First-principles data

* C$_{14}$H$_{14}$Cl$_2$N$_2$OZn (space group #2): r2SCAN+D3(BJ) lattice parameter a 7.638 Å, lattice constant b 9.051 Å, unit-cell parameter c 10.47 Å, density 1.678 g/cc, mean distance to the closest neighbouring atom 1.233 Å, minimum distance from O to its nearest neighbors 1.329 Å; vs experiment: a = 7.981, b = 16.462, c = 19.508 Å (single crystal, 293 K, single-crystal X-ray diffraction, on the paper's own axes)
* RuCaO$_4$ (space group #141): r2SCAN lattice parameter a 7.377 Å, unit-cell parameter c 6.527 Å, density 3.837 g/cc, mean distance to the closest neighbouring atom 1.872 Å, minimum distance from Ru to its nearest neighbors 1.771 Å, d$_{max}$ from Ru to its first coordination shell 1.771 Å
* orthorhombic barium titanate: HSE06 lattice parameter a 3.941 Å, lattice constant b 5.710 Å, unit-cell parameter c 5.753 Å, density 5.983 g/cc, mean distance to the closest neighbouring atom 2.047 Å, minimum distance from Ti to its nearest neighbors 1.832 Å; vs experiment: a = 3.99, b = 5.669, c = 5.682 Å (diffraction, on the paper's own axes); BaTiO3 (P4mm): density = 6.02 g/cm³ (300 K)
* Cr$_4$TaTi (space group #216): r2SCAN lattice parameter a 6.843 Å, density 9.054 g/cc, mean distance to the closest neighbouring atom 2.558 Å
* BF$_2$ (space group #14), at 0.5 GPa: HSE06+D3 lattice parameter a 4.706 Å, lattice constant b 6.409 Å, unit-cell parameter c 6.327 Å, density 2.069 g/cc, mean distance to the closest neighbouring atom 1.322 Å, minimum distance from B to its nearest neighbors 1.319 Å; vs experiment: BF2 (P21/c): a = 4.826 Å (single crystal, single-crystal X-ray diffraction, on the paper's own axes); BF2 (monoclinic, P21/c) at ambient pressure: density = 1.92 g/cm³ (calculated from unit cell)
* SnSrCu$_2$Se$_4$ (space group #121), at 4 GPa: r2SCAN lattice parameter a 6.748 Å, unit-cell parameter c 8.068 Å, density 5.869 g/cc, mean distance to the closest neighbouring atom 2.556 Å, minimum distance from Se to its nearest neighbors 2.475 Å, d$_{max}$ from Se to its first coordination shell 2.510 Å
* Mn3Fe3Pt2Ni2 (space group P4mm), at 3 GPa: PBEsol lattice parameter a 2.702 Å, unit-cell parameter c 16.50 Å, density 11.58 g/cc, mean distance to the closest neighbouring atom 2.475 Å, minimum distance from Pt to its nearest neighbors 2.616 Å, d$_{max}$ from Pt to its first coordination shell 2.702 Å
* MgSn$_2$Pb$_2$S$_5$ (space group #160), at 6 GPa: r2SCAN lattice parameter a 3.941 Å, unit-cell parameter c 49.33 Å, density 6.279 g/cc, mean distance to the closest neighbouring atom 2.768 Å, minimum distance from S to its nearest neighbors 2.621 Å, d$_{max}$ from S to its first coordination shell 2.921 Å
* In$_2$AlPdRh$_2$Zr$_3$ (space group #38), -2% biaxial strain in the (001) plane: r2SCAN lattice parameter a 3.365 Å, lattice constant b 12.81 Å, unit-cell parameter c 7.571 Å, density 8.572 g/cc, mean distance to the closest neighbouring atom 2.670 Å, minimum distance from Al to its nearest neighbors 2.507 Å
* V$_2$ErRb$_3$O$_8$ (space group #164), -1.2% biaxial strain in the (11-20) plane: PBEsol (remark: not the ground state) lattice parameter a 5.909 Å, unit-cell parameter c 7.699 Å, density 4.616 g/cc, mean distance to the closest neighbouring atom 1.975 Å, minimum distance from Er to its nearest neighbors 2.213 Å, d$_{max}$ from Er to its first coordination shell 2.230 Å
* Cu$_6$PtNi (space group #129): r2SCAN lattice parameter a 3.675 Å, unit-cell parameter c 14.05 Å, density 11.11 g/cc, mean distance to the closest neighbouring atom 2.526 Å
* PbCuDy (space group #216): PBEsol lattice parameter a 6.499 Å, density 10.48 g/cc, mean distance to the closest neighbouring atom 2.814 Å